DFT results

Compound, Space group, Case, Functional, Volume [Å3/atom], experimental value
hexagonal HfSiC₂, No. 186, at 2.5 GPa, PET-MAD-S 1.6 (machine-learned potential), 12.9, -
orthorhombic Mg₂NbN₃, No. 63, -, PET-MAD-S 1.6 (machine-learned potential), 12.3, -
half-Heusler TiIrAs, No. 216, -, GGA-PBEsol, 16.9, -
trigonal FrK₂H₃, No. 164, -, r²SCAN+rVV10, 25.5, -
monoclinic RbCsAg₃AuAs₂, No. 8, -, HISS+SOC, 34.9, -
rhombohedral CsI₂Cl, No. 166, -, LDA, 38.4, -
tetragonal CsNaOsO₄, No. 82, -, GGA-PBEsol, 23.0, -
rhombohedral CdZn₄SeTe₄, No. 160, -, HSE06, 29.0, -
orthorhombic GaAl₃P₃Sb, No. 38, -, GFN1-xTB (tight binding), 22.5, -
tetragonal CaAgCuSi₂, No. 119, at 1.5 GPa, HSE06, 17.5, -
orthorhombic NbVB₂, No. 26, -, r²SCAN+SOC, 10.3, -
LaAu2Ge2, I4/mmm, -, HSEsol, 20.2, -
Ni2Ga2Sn, P-3m1, -3% biaxial strain in the (0001) plane, CHGNet 0.3.0 (machine-learned potential), 15.6, -
hexagonal YRh₂Zn₃, No. 191, -, HSE06, 16.7, -
Sc2CuSn, F-43m, -, GGA-PBEsol, 19.3, -
orthorhombic Ba₂SrO₃, No. 71, [010] axis strained uniaxially by +1.5%, SevenNet-0 (machine-learned potential), 20.7, -
tetragonal Hf₃ZrTi₂N₆, No. 123, -, GGA-PBEsol, 10.9, -
orthorhombic Ba₄Zn₃CdSn₄, No. 44, -, HSE06, 32.7, -
rhombohedral Ta₂GaC, No. 166, -, LAK, 14.8, -
rhombohedral In₂Ga₅P₃As₄, No. 160, -, PET-OMat-S (machine-learned potential), 24.1, -
orthorhombic SrNiAgSi₂, No. 22, -, HSE06, 18.2, -
BaCaSn2Te4, P2/m, -, GGA-PBEsol, 34.2, -
tetragonal HfZrLiZn, No. 99, -, PET-OMat-S (machine-learned potential), 18.3, -
hexagonal TiAg, No. 187, 1/1 SL, rMS-RPBEl, 17.0, TiAg (P4/mmm): volume = 17.17 Å³/atom (diffraction)